tetragonal PdPt5Ta4 (P4/mmm) by r2SCAN => DOS near EF (about ±0.2 eV) 0.586 states/eV per atom
ErAl2 (Fd-3m) by PBEsol => DOS near EF (about ±0.2 eV) 2.434 states/eV per atom, spin polarization ratio near the Fermi energy -75.67 %, largest atomic spin magnetic moment 2.482 μB; vs experimental value: ordered moment = 8.8 μB (for Er, neutron diffraction)
orthorhombic Nb3Pt2W3 (Pmm2) by AM05 => DOS near EF (about ±0.2 eV) 1.210 states/eV per atom
tetragonal strontium cobalt tungstate (I4/m) by LDA => DOS near EF (about ±0.2 eV) 0.485 states/eV per atom, spin polarization ratio near the Fermi energy -97.54 %, largest atomic spin magnetic moment 2.518 μB; vs experimental value: Sr2CoWO6 (P21/c): ordered moment = 2.35 μB (powder, for Co, 4 K, neutron diffraction)
MnP-type MoAs (Pnma), +1% biaxial strain in the (001) plane by LDA => DOS near EF (about ±0.2 eV) 0.609 states/eV per atom
rhombohedral Br6KRh (R-3) by BEEF-vdW (remark: doubtful: a missing or small moment may come from starting with too little spin, or none) => DOS near EF (about ±0.2 eV) 1.311 states/eV per atom
orthorhombic CuFO2 (C222_1), -3% biaxial strain in (001), no Poisson relaxation by r2SCAN+D3(BJ) => DOS near EF (about ±0.2 eV) 0.158 states/eV per atom, strain energy per atom 14.73 meV per atom, direction-averaged in-plane stress σip (positive for tension) -7.411 GPa
cubic AlOSc3 (Pm-3m), -1.5% biaxial strain parallel to (111) by PBEsol => DOS near EF (about ±0.2 eV) 0.613 states/eV per atom, strain energy per atom 5.713 meV per atom, direction-averaged in-plane stress σip (positive for tension) -3.686 GPa
tetragonal dimolybdenum boride (I4/mcm), -0.5% biaxial strain parallel to (001) by r2SCAN => DOS near EF (about ±0.2 eV) 0.638 states/eV per atom, strain energy per atom 1.052 meV per atom, direction-averaged in-plane stress σip (positive for tension) -2.649 GPa
rhombohedral Al4AsN2P (R3m), +3.6% biaxial strain parallel to (11-20) by r2SCAN => DOS near EF (about ±0.2 eV) 0.085 states/eV per atom, strain energy per atom 28.70 meV per atom, direction-averaged in-plane stress σip (positive for tension) 7.586 GPa
ZrNiGe4 (P4/mmm) by PBEsol => DOS near EF (about ±0.2 eV) 0.438 states/eV per atom
bcc strontium, -0.75% biaxial strain parallel to (111) by WC => DOS near EF (about ±0.2 eV) 1.336 states/eV per atom, average electron speed at the Fermi level 2.595 10⁵ m/s
orthorhombic Nb6PbTi (Amm2) by PBEsol => DOS near EF (about ±0.2 eV) 1.029 states/eV per atom
orthorhombic Ge2PbSi (Pmm2), +1.5% biaxial strain in (001), no Poisson relaxation by PBEsol => DOS near EF (about ±0.2 eV) 0.137 states/eV per atom, strain energy per atom 4.481 meV per atom, direction-averaged in-plane stress σip (positive for tension) 1.767 GPa
Sc5GeTe4 (I4/m) by PBEsol => DOS near EF (about ±0.2 eV) 0.614 states/eV per atom
cubic CoGeMnRh (F-43m) by v2-sregTM => DOS near EF (about ±0.2 eV) 0.256 states/eV per atom, average electron speed at the Fermi level 6.387 10⁵ m/s, spin polarization ratio near the Fermi energy 95.15 %, largest atomic spin magnetic moment 3.351 μB